Computed values

formula & symmetry & case & functional & remark & result & measured \\
\hline
fluorite-type BaF2(110) surface & - & 8.7 Å film & PBEsol+D3 & - & surface energy γ 0.64 J/m2 & BaF2 (Fm-3m): surface energy = 0.28 J/m² (experimental) \\
V2TaNb2C5 & C2/m & (100) surface, 13.3 Å film & r2SCAN & - & E_vac − EF 4.07 eV & - \\
Al3GaTeSeS2 & Cm, No. 8 & - & r2SCAN+D3(BJ) & - & formation energy per atom -0.78 eV atom⁻¹ & - \\
CaOCl & C2/m, No. 12 & two-dimensional (2D) nanosheet, 3 layers & HSE06+D3 & - & cleavage energy Ecl 0.17 J/m2 & - \\
SrCoGa5 & P4/mmm, No. 123 & Hf_Sr center, 1 in 4 & SOGGA11 & - & density of states within about 0.4 eV of the Fermi energy 0.368 states/eV per atom & - \\
Ta5W2VC8 & Cm, No. 8 & v_C (q = 0) center (next to 6 Ta), 48-atom cell, from the pure elements & HSE06 & doubtful: it includes the strain energy of another functional's geometry & defect formation energy 0.47 eV & - \\
MoP2 & Cmc21, No. 36 & vanadium atom occupying a Mo lattice site, 1 in 12 & OFR2 & - & density of states within about 0.4 eV of the Fermi energy 0.227 states/eV per atom & - \\
HFeO2 & P1, No. 1 & - & r2SCAN+rVV10 & - & highest spin magnetic moment among all atomic sites 3.945 μB & HFeO2 (Pnma): ordered moment = 4.45 μB (powder, for Fe, neutron diffraction) \\
Cd2HgS2Te & Imm2, No. 44 & - & Stillinger-Weber (force field) & - & cell volume per atom 27.5 Å^3/atom & - \\
W5Ag & - & (010) slab, about 14 Å thick ({100} on the underlying cubic axes), with Ta for the outermost W & HSE06 & - & E_vac − EF 4.43 eV & - \\
ZrTi2SiO8(010) surface & Cmmm, No. 65 & 9.7 Å film & HSE06 & - & ionization potential (IP) 7.77 eV & - \\
Ga6PAs2Sb3 & P3m1, No. 156 & H_i (q = 0) center, 36-atom cell & HSE06 & doubtful & net spin magnetic moment per cell 0.500 μB; highest spin magnetic moment among all atomic sites 0.034 μB & - \\
kermesite (Sb2OS2) & P-1 & sheet, 2 layers & r2SCAN+D3(BJ) & - & CBM effective mass 1.15 mₑ & - \\
NbWMo4(100) surface & Cmm2, No. 35 & 9.5 Å film & HSE06 & - & E_vac − EF 3.96 eV & - \\
MoPt2-type WPt2(010) surface & - & 9.9 Å film & HSE06 & - & density of states within about 0.2 eV of the Fermi energy 0.535 states/eV per atom & - \\
Ba3Al2GeSi(100) surface & Imm2, No. 44 & 10.7 Å film & PBEsol & - & density of states within about 0.2 eV of the Fermi energy 0.960 states/eV per atom & - \\
Nb5V(010) surface & C2/m, No. 12 & 20.4 Å film & HSE12s & - & computed Eg 0.00 eV & - \\
Ba3Ca3As2P4 & P-62m, No. 189 & V_Ba (q = 0) center, 36-atom cell, from the pure elements & PBEsol & - & defect formation energy 4.05 eV & - \\
3R-CuGaO2(10-10) surface & - & 6.0 Å film & vdW-DF2 & doubtful: it includes the strain energy of another functional's geometry & surface energy γ 1.40 J/m2 & - \\
CaAu2In & Fm-3m, No. 225 & Ca_Au (q = 0) center, 32-atom cell & HSE06 & - & density of states within about 0.4 eV of the Fermi energy 0.342 states/eV per atom & - \\
NbV4Mn5 & P4/mmm, No. 123 & - & PBEsol & - & formation energy per atom -0.26 eV atom⁻¹ & - \\
Fe2AgS3(010) surface & P21/c, No. 14 & 9.2 Å film & HSE06 & - & density of states within about 0.2 eV of the Fermi energy 0.172 states/eV per atom; DOS spin polarization near EF 99.69 %; highest spin magnetic moment among all atomic sites 3.328 μB & - \\
Ba3SrCa4Bi4S2 & Amm2 & - & PET-OMAD-S (machine-learned potential) & - & formation energy per atom -1.33 eV atom⁻¹ & - \\
HfTiCu3 & P4/nmm, No. 129 & Sc_Hf center, 1 in 8 & PBEsol & - & density of states within about 0.4 eV of the Fermi energy 0.502 states/eV per atom & - \\
Ca2MgZn4Ge3 & P-4m2 & - & r2SCAN+D3(BJ) & - & density of states within about 0.4 eV of the Fermi energy 0.196 states/eV per atom & - \\
Ti3Pt2NiGe3 & P3m1, No. 156 & - & r2SCAN & - & a 4.132 angstrom; c-axis lattice parameter 10.14 angstrom; crystallographic density Dx 8.973 g/cm3; average nearest-neighbor distance 2.491 angstrom; shortest interatomic distance d_min 2.409 angstrom & - \\
Ag4Zn & C2/m & Mg substituting for Zn, 1 in 7 & HSE06 & - & ΔE_sub -0.42 eV & - \\
hcp Co(0001) surface & - & 13.9 Å film & LDA (VWN) & doubtful: it includes the strain energy of another functional's geometry & surface energy γ 2.77 J/m2 & Co (β (HCP), P63/mmc): mean surface energy = 2.1 J/m² \\
K2NaCoN6O12 & Fm-3, No. 202 & - & DD-r2SCANH & - & computed largest eigenvalue gap in the neighborhood of the Fermi level 6.456 eV; computed gap between the highest occupied and lowest unoccupied levels 6.456 eV & - \\
Nb7Au & P4/mmm & neutral B interstitial, 32-atom cell, Au-rich & PET-OMat-S (machine-learned potential) & - & defect formation energy 0.69 eV & - \\
γ-InSe & R3m, No. 160 & two-dimensional (2D) nanosheet, 3 layers & MACE-MPA-0+D3(BJ) (machine-learned potential) & - & cleavage energy Ecl 0.29 J/m2 & - \\
La2Ir3AgSb4 & C222 & Ga substituting for Sb (site 3 of 3), 1 in 12 & r2SCAN+SOC & - & density of states within about 0.4 eV of the Fermi energy 0.472 states/eV per atom & - \\